DFT results

WC predicts that δ-Al3Ni2 (P-3m1, no. 164) (+2.25% shear strain between [1-100] and [0001]) has a density of states within about 0.2 eV of the Fermi energy of 0.261 states/eV per atom. HSE06+D3 predicts that cyclohexasulfur (elemental sulfur) (at 4 GPa) has a volumetric strain of -23.82 %. DFT-HSE06 gives C3H9Br2IS (C2/c) (at 2 GPa) a calculated band-gap energy of 3.49 eV. DFT-PBEsol predicts that V2Pt3Zn (P4/mmm, no. 123) (+1.6% biaxial strain in the (110) plane, other dimensions held) has a density of states within about 0.2 eV of the Fermi energy of 0.612 states/eV per atom, an E(ε) − E(0) of 9.562 meV/atom and an average in-plane stress (σxx + σyy)/2 (tensile > 0) of 7.630 GPa. r2SCAN+D3(BJ) gives C8H6O4 (P-1, no. 2) a calculated minimum direct band gap of 2.910 eV. In experiments on C28H22O2S4 (P21/c), the volume is 10.96 Å³/atom (173 K, diffraction). r2SCAN+D3(BJ)-ATM predicts that C28H22O2S4 (P21/c) has a V/N of 10.7 A^3/atom. In experiments on CO2 (alpha-CO2 (cubic), Pa-3), the highest zone-centre phonon is 2344 cm⁻¹ (film, 65 K, infrared transmission spectroscopy). HSE06+D3 gives dry ice (carbon dioxide) (at 1 GPa) (remark: without LO-TO splitting) a highest Γ-point phonon frequency of 2461 1/cm. r2SCANh predicts that Cs4CdZnGe2 (C2/m, no. 12) (+3% biaxial strain in the (001) plane, other dimensions held) has a calculated minimum direct band gap of 1.002 eV. PET-OMat-S (machine-learned potential) gives Cu2PbTe3 (Imm2, no. 44) a Hill-averaged shear modulus GH of 10.76 GPa, a VRH Young's modulus of 29.78 GPa, a Poisson's ratio (Voigt–Reuss–Hill average) of 0.384, an aggregate compressional wave velocity VP of 2.952 km s⁻¹, a shear sound speed (polycrystalline) of 1.283 km s⁻¹ and a θD^el of 138.3 K. SG4 gives CsRbHg4As2 (Pmm2, no. 25) a formation energy of -0.09 eV/atom. PET-MAD-S 1.6 (machine-learned potential) predicts that Zr3Au2In (P4/mmm, no. 123) has a minimum optical phonon frequency ω_min at the Γ point (imaginary modes negative) of 53.84 1/cm. DFT-r2SCAN predicts that MnAlO3 (R-3) (remark: not the ground state) has a volumetric mass density of 4.623 g/cm³, an average nearest-neighbour interatomic distance of 1.891 Å, a unit-cell parameter a of 4.912 Å, a lattice parameter c of 13.40 Å and an average distance from the Mn site to its 6 nearest neighbors of 2.030 Å. r2SCAN+D3(BJ) gives CuAgIrBr6 (R3, no. 146) (-1.2% biaxial strain in the (0001) plane) a total magnetic moment per atom of 0.11 μB/atom. DFT-PBEsol predicts that Fe5Si7 (I4mm, no. 107) (-3% biaxial strain in the (001) plane) has a unit-cell parameter a of 7.147 Å, a lattice parameter c of 5.664 Å, a volumetric mass density of 5.462 g/cm³, an average nearest-neighbour interatomic distance of 2.243 Å, a smallest first-neighbour distance of iron of 2.171 Å and a maximum first-shell bond length around iron of 2.472 Å. TM predicts that Ti3Ru2Al (P4/mmm, no. 123) (remark: doubtful: it includes the strain energy of another functional's geometry) has a formation energy of -0.61 eV/atom. DFT-PBEsol predicts that Cu4Co8Sn3Si (R-3m, no. 166) (at 2 GPa) (remark: doubtful: the average over energy may be far from the value at the Fermi level itself, and can even change the other way) has a density of states within about 0.4 eV of the Fermi energy of 1.064 states/eV per atom.